Co$_5$Ni$_3$ [I$\bar{4}$m2]
functional: HSEsol
calculated E$_{gap}$: 0.0 eV

Ta$_3$Ni [Pm$\bar{3}$n]
functional: hybrid DFT (HSE06)
calculated E$_{gap}$: 0.0 eV

Mg2PtO4 [Cmmm]
functional: RS-DDH
calculated E$_{gap}$: 4.4 eV

HgBrI [Cmc2$_1$], pressurized to 4 GPa
functional: rev-vdW-DF2
calculated E$_{gap}$: 0.9 eV
experimental value: HgBrI (alloy, Cmc21) at ambient pressure: band gap 2.7 eV (approximate absorption edge from UV-vis diffuse reflectance)

V$_2$MoTiN$_4$ [P$\bar{6}$m2]
functional: hybrid DFT (HSE06)
calculated E$_{gap}$: 0.0 eV

BaMgIn$_3$ [I$\bar{4}$m2], uniaxial strain ε = -0.75% along [100]
functional: DFT (r2SCAN)
calculated E$_{gap}$: 0.0 eV

wurtzite-derived Mg$_2$PN$_3$, ε = +2.4% along [010], all other strain components zero
functional: hybrid DFT (HSE06)
calculated E$_{gap}$: 4.9 eV
experimental value: unstrained Mg2PN3 (Cmc21): band gap 5.0 eV (powder, diffuse reflectance)

ordered LaNiSn$_{0.5}$Si$_{0.5}$C [P4mm]
functional: DFT (r2SCAN)
calculated E$_{gap}$: 0.0 eV

YTi$_2$Ru$_3$ [P4/mmm]
functional: DFT (PBEsol)
calculated E$_{gap}$: 0.0 eV

Hf$_2$PtNiSi$_4$ [Pm]
functional: revTPSS
calculated E$_{gap}$: 0.0 eV

NbWCN [Pm]
functional: LAK
calculated E$_{gap}$: 0.0 eV

Au$_5$Ni$_4$ [C2/m]
functional: DFT (r2SCAN)
calculated E$_{gap}$: 0.0 eV